Calculated properties

| crystal | symmetry | case | method | cell volume per atom [Å3/atom] | observed |
|---|---|---|---|---|---|
| tetragonal SnMoSe$_{4}$ | I$\bar{4}$, #82 | - | LDA | 28.0 | - |
| TiCuAl | F-43m | - | SevenNet-0 (machine-learned potential) | 16.3 | - |
| rock-salt ZrC | Fm-3m | +1.5% biaxial strain in the (001) plane | r2SCAN | 13.4 | unstrained ZrC (Fm-3m): volume = 12.98 Å³/atom (298 K, diffraction) |
| wurtzite zinc sulfide | - | ε$_{biax}$ = +0.75% in the (0001) plane | LDA | 18.9 | unstrained ZnS (P63mc): volume = 19.81 Å³/atom (diffraction) |
| tetragonal rutile tin dioxide | - | TiO2 (rutile) type input geometry | PBEsol | 12.2 | volume = 11.97 Å³/atom (diffraction) |
| tetragonal WRuRhAl | P4mm, #99 | - | PBEsol | 13.8 | - |
| zinc-blende GaN | F-43m | - | r²SCAN+D4 | 11.3 | GaN (P63mc): volume = 11.52 Å³/atom (diffraction) |
| kotulskite (palladium monotelluride) | - | - | r2SCAN | 21.7 | volume = 21.17 Å³/atom (diffraction) |